DFT results

CsHoSe2 (space group R-3m) was studied in PBEsol, where its volume per atom equals 31 Å3/atom.
A Cd substitutional on Mg (site 2 of 3) in ordered BaMg2In0.5Ga1.5 (space group P-4m2) (substitution level 1/16) was studied in r²SCAN, where its density of states within about 0.4 eV of the Fermi energy equals 0.577 states/eV per atom.
Within PBEsol, AuCoSn4 (space group P4/mmm) is found to have a bulk modulus K of 89 GPa.
Within LDA, In3GaAl2As2P4 (space group Cm) (remark: doubtful: it includes the strain energy of another functional's geometry) is found to have a mixing enthalpy with respect to Cm In3GaAl2As6 and Cm In3GaAl2P6 of 0.263 meV per atom.
Sn substituting for In in Gd3InO6 (space group Cmc21) (1 in 4) was studied in PBEsol (remark: doubtful), where its total spin magnetic moment of the cell equals 83.07 μB.
A neutral Ca monovacancy (next to 2 Ca and 6 In) in Ca4In3 (space group R-3) (28-atom simulation cell, In-rich chemical potentials) was studied in PET-MAD-S 1.6 (machine-learned potential), where its E_form equals -0.4 eV.
Within r²SCAN, an Al substitutional on Mg in MgO3Zn2 (space group P2_1/m) (substitution level 1/4) is found to have a computed largest gap near EF of 2.158 eV and a computed HOMO-LUMO energy gap ΔEHL of 0.000 eV. Experiment gives MgO3Zn2 (alloy, P63mc) a band gap of 3.99 eV (film, optical transmission).
Within SG4, La2NiAg (space group P21/m) is found to have a density of states within about 0.4 eV of the Fermi energy of 0.909 states/eV per atom.
Within GW (G0W0 from r2SCAN), Cl2CuGaI2 (space group P1) is found to have a computed largest gap near EF of 3.850 eV and a computed HOMO-LUMO energy gap ΔEHL of 3.850 eV.
An Ag substitutional on Pd (site 3 of 3) in CuPd2Y3 (space group P-3m1) (substitution level 1/12) was studied in HSE06, where its substitutional energy equals 1.4 eV.
ordered Cd0.6Zn0.4S0.2Se0.8 (space group R3m) was studied in r²SCAN, where its formation energy from the elements equals -0.8 eV atom⁻¹.
Within r2SCAN50, CsKNiCl5 (space group Imm2) is found to have a computed VBM–CBM gap of 3.1 eV.
A neutral B interstitial defect in CaCu2Ge (space group P6_3/mmc) (periodic cell with 32 atoms) was studied in r²SCAN, where its displacement d_max of the most displaced host atom equals 1.021 Å.
magnesium sulfide (space group Cmc2_1) was studied in HSE06, where its volume per atom equals 23 Å3/atom. In the lab, MgS (Fm-3m) shows a volume of 17.61 Å³/atom (diffraction).
Within r²SCAN, the (10-10) face of NiPd2Sb6 (space group P-31m) (22.9 Å slab) is found to have a mean NN distance of 2.607 Å, a slab thickness d between the centres of the outermost atoms of 20.91 Å and a minimum distance between any two atoms of 2.574 Å.
The (100) face of Ag5Br2F3 (space group C2/m) (15.4 Å slab) was studied in HSE06, where its ionization energy equals 6.2 eV.
Within HSE06, monoclinic copper germanium sulfide is found to have a volume per atom of 19 Å3/atom.
A Br substitutional on Te (site 2 of 2) in Pd13Te3 (space group Fd-3m) (substitution level 1/6) was studied in LDA (remark: doubtful: it includes the strain energy of another functional's geometry), where its substitutional energy equals 1.2 eV.
Co4Cu (space group R-3m) was studied in MEAM (force field), where its lowest Γ-point phonon frequency excluding acoustic modes (imaginary reported as negative) equals 82.27 cm-1.
A neutral In monovacancy (site 3 of 4) in ordered InP0.875As0.125 (space group Pmmm) (periodic cell with 32 atoms) was studied in LDA, where its density of states within about 0.4 eV of the Fermi energy equals 0.538 states/eV per atom.
Within SevenNet-l3i5 (machine-learned potential), a Fe substitutional on Pt (3-fold site) in GePd4Pt2Si2 (space group P1) (substitution level 1/6) is found to have a substitutional energy of 0.9 eV.
Within TPSS, a Sn substitutional on Sb in Br3Ca3Sb (space group Pm-3m) (substitution level 1/4) (remark: doubtful: the moment doesn't fit the electron count, so bands are partly filled on this k-mesh) is found to have a total spin magnetic moment of the cell of 0.778 μB and a largest local spin magnetic moment μ_spin of 0.225 μB.
The (010) surface of Cd4ZnS4Se (space group Imm2) (6.1 Å film) was studied in r²SCAN, where its electron affinity (EA) equals 3.9 eV.
Within HSEsol, the (010) face of HgSe6Sn5 (space group C2/m) (18.8 Å slab) is found to have a computed VBM–CBM gap of 0.0 eV.
Within SevenNet-l3i5 (machine-learned potential), an Y substitutional on Hf in scheelite-type hafnium germanate (substitution level 1/4) is found to have a substitutional energy of 2.2 eV.
AuBi2Te (space group R-3m) was studied in SOGGA (remark: doubtful: it relaxed to a cell whose proportions differ from the given one's by over 8%), where its density of states within about 0.2 eV of the Fermi energy equals 0.496 states/eV per atom and its mean carrier speed at the Fermi energy equals 11.30 10⁵ m/s.
A P substitutional on O in lithium oxide (space group Pnma) (substitution level 1/16) was studied in HSE06, where its computed largest gap near EF equals 3.969 eV, its computed HOMO-LUMO energy gap ΔEHL equals 1.668 eV, its total spin magnetic moment of the cell equals 1 μB and its largest local spin magnetic moment μ_spin equals 0.409 μB. As measured, undoped Li2O (Fm-3m) has a band gap of 8.0 eV.
Within r²SCAN, Ir5Rh4 (space group Immm) is found to have a volume per atom of 14 Å3/atom.
Within AM05, a La substitutional on Sr in Al6Au3Sr2 (space group P31m) (substitution level 1/6) is found to have a density of states within about 0.4 eV of the Fermi energy of 0.433 states/eV per atom.
The (11-20) face of Cs5CuSb2 (space group R-3m) (6.3 Å slab) was studied in PBEsol, where its computed Eg^dir equals 0.353 eV.
Within HSE06, the (010) face of ordered ZnS0.25Se0.75 (space group Cm) (9.8 Å slab) is found to have an ionization energy of 6.4 eV.
Cs2MnSnTe4 (space group P-1) was studied in PBEsol, where its computed largest gap near EF equals 0.359 eV and its computed HOMO-LUMO energy gap ΔEHL equals 0.359 eV.